{"formula": "ordered GaTe0.5Se0.25S0.25", "sg": "P3m1, #156", "xc": "PBEsol0", "computed bandgap energy [eV]": 1.38}
{"formula": "ordered Si0.5Ge0.5", "sg": "Pm, #6", "case": "-1.6% [010] uniaxial strain", "xc": "PW91", "computed bandgap energy [eV]": 0.20, "lab value": "Si0.5Ge0.5 (alloy, amorphous): optical gap = 1.43 eV (film, hydrogenated a-Si,Ge:H, about 50 at.% Ge, magnetron sputtered, Tauc plot)"}
{"formula": "K2SnF4", "sg": "I4/mmm, #139", "xc": "PBEsol", "computed bandgap energy [eV]": 2.17}
{"formula": "cuprite (Cu2O)", "case": "(001)-plane biaxial strain: -0.75%", "xc": "HSE06+D3(BJ)", "computed bandgap energy [eV]": 2.04, "lab value": "unstrained Cu2O (Pn-3m): band gap = 2.1 eV (298 K)"}
{"formula": "tetragonal AgI", "sg": "P4/nmm", "xc": "HSE06@PBE", "computed bandgap energy [eV]": 2.19, "lab value": "AgI (wurtzite, P63mc): band gap = 2.8 eV (300 K)"}
{"formula": "ScInGa2O6", "sg": "P-3m1, #164", "case": "+4.5% shear deformation between [0001] and [1-100]", "xc": "HSE03", "computed bandgap energy [eV]": 3.19}
{"formula": "NaAgBr2", "sg": "P4/mmm, #123", "case": "in the unit cell of NaAgCl2", "xc": "GW (G0W0@PBEsol)", "computed bandgap energy [eV]": 2.11}
{"formula": "Pb6SiO8", "sg": "P63mc, #186", "case": "in the unit cell of Sn6SiO8", "xc": "HSE06@PBE", "computed bandgap energy [eV]": 2.87}
{"formula": "ordered Ge0.5Si0.5O2", "sg": "C2, #5", "case": "(001)-plane biaxial strain: +1.5%", "xc": "HSE06@PBE", "computed bandgap energy [eV]": 5.73}
{"formula": "ZrTiO4", "sg": "I-4m2", "case": "+3% biaxial strain in the (001) plane", "xc": "HSE06", "computed bandgap energy [eV]": 3.38, "lab value": "unstrained ZrTiO4 (alloy, Pbcn): band gap = 3.65 eV (diffuse reflectance at room temperature)"}
{"formula": "ordered Mg0.5Cd0.5S0.75Se0.25", "sg": "Cmmm, #65", "xc": "RPBE", "computed bandgap energy [eV]": 0.16}
{"formula": "In7AlP7As", "sg": "Pm", "xc": "HSE06@PBE", "computed bandgap energy [eV]": 1.33}
{"formula": "Cs3Sb2I9", "sg": "P-3m1, #164", "case": "(0001)-plane biaxial strain: +2.4%", "xc": "PBE", "computed bandgap energy [eV]": 1.55, "lab value": "unstrained Cs3Sb2I9 (2D layered, P-3m1): band gap = 2.04 eV (approximate)"}
{"formula": "HgS", "sg": "P63mc, #186", "xc": "HSE06", "computed bandgap energy [eV]": 0.37, "lab value": "HgS (P3121): band gap = 2.0 eV (red form)"}
{"formula": "ordered Sc0.25Ga0.25Al0.5N", "sg": "P-42m, #111", "xc": "GW (G0W0@PBE)", "computed bandgap energy [eV]": 4.20}
{"formula": "TlPbI3", "sg": "Pm-3m, #221", "xc": "GW (G0W0@PBE)", "computed bandgap energy [eV]": 2.06, "lab value": "TlPbI3 (Cmcm): band gap = 2.25 eV (single crystal)"}